Simulation summary

compound	space group	case	expt.	method	V/N [Å³ per atom]
NbWS2Se2	Pm	2 + 2 superlattice	-	PBE+D3(BJ)	19.1
trigonal YScO₃	P3m1	1/1 superlattice	-	DFT-PBEsol	12.0
trigonal AgAu	P3m1	2/2 superlattice	-	DFT-PBE	18.1
mäkinenite (NiSe)	-	-	NiSe (P63/mmc): volume = 15.51 Å³/atom (diffraction)	DFT-PBEsol	15.3